Calculated properties

monoclinic KSbSe$_2$ (C2/c) by r2SCAN => atomic volume 34 Å³/atom [expt.: KSbSe2 (P-1): volume 30.48 Å³/atom (diffraction)]
orthorhombic In$_3$Ir$_5$S$_{12}$ (Imma) by r2SCAN+rVV10 => theoretical density 6.97 g/cm3, energy relative to competing phases 44 meV per atom, energy of cohesion 4.68 eV per atom
cubic Zr$_3$GaB (Pm-3m) by r2SCAN => atomic volume 19 Å³/atom
orthorhombic Hf$_2$TiPt$_3$Zn$_3$ (Cmcm), (1 7 0) slab by r2SCAN => E$_{surf}$ 1.8 J m-2
cubic Ta$_4$ZnGaC (F-43m), (3 1 1) slab by r2SCAN => E$_{surf}$ 2.7 J m-2
monoclinic SiO$_2$ (C2/m) by r2SCAN+rVV10 => formation energy -3.0 eV per atom [expt.: SiO2 (phase not stated): formation enthalpy -911 kJ/mol (298 K, crystalline)]
tetragonal TlBa$_3$Cu$_8$Te$_2$Se$_6$ (P4/mmm), (1 1 1) slab by r2SCAN => E$_{surf}$ 0.3 J m-2
hexagonal Na$_3$TaNb$_2$O$_6$ (P-6m2), temperature: 300, mass of: Ta, mass: 92.9 by Boltzmann equation in r2SCAN, with Ta's mass set to 92.9 => average lattice thermal conductivity at room temperature (BTE, r2SCAN) with the atomic mass of one element changed 28.34 W m-1 K-1, maximum directional κ$_L$ at room temperature from the r2SCAN phonon Boltzmann transport equation with one element's mass modified 39.47 W m-1 K-1, minimum over directions of the lattice thermal conductivity κ$_l$ at room temperature from r2SCAN Boltzmann transport with mass substitution on one element 6.08 W m-1 K-1, lattice thermal conductivity anisotropy κ$_{max}$/κ$_{min}$ at room temperature with one element's mass changed (BTE, r2SCAN) 6.49, orientationally averaged lattice thermal conductivity κ$_l$ at room temperature with monoisotopic elements and mass substitution on one species (Peierls–Boltzmann equation, r2SCAN) 28.35 W m-1 K-1, average phonon linewidth-to-frequency ratio at room temperature from the r2SCAN Boltzmann transport equation with the mass of one element modified 0.92 %